First-principles data

1. triclinic W3TeO12 (P1): r2SCAN+rVV10 ρ 7.40 g cm⁻³, energy relative to competing phases 12 meV atom⁻¹, E_coh per atom 5.84 eV per atom
2. hexagonal K6BeO4 (P6_3mc): r2SCAN+rVV10 ρ 2.81 g cm⁻³, energy relative to competing phases 93 meV atom⁻¹, E_coh per atom 3.41 eV per atom
3. Cs2Sr3Cl8 (P-1), no spin: r2SCAN+rVV10 atomic volume 36.2 Å3/atom
4. cubic Co4GeO8 (F-43m): r2SCAN meta-GGA calculated band gap Eg 1.28 eV
5. (110) orthorhombic Cu3VTe2Se2 surface (Cmm2): r2SCAN+rVV10 VBM depth below vacuum 4.44 eV
6. rhombohedral GaS (gallium monosulfide) (R-3m), (0001) slab: r2SCAN+rVV10 electron affinity Eea calculated with a semilocal XC functional 3.91 eV, semilocal ionization energy 5.79 eV [measured: GaS (P63/mmc): ionisation energy 6.5 eV (ultraviolet photoemission in ultrahigh vacuum)]
7. Zr2TcSi2 (P4/mbm): r2SCAN meta-GGA heat of formation -0.89 eV per atom
8. HgZn2Se3 (Cc): HSE06 hybrid DFT calculated lowest direct bandgap 1.43 eV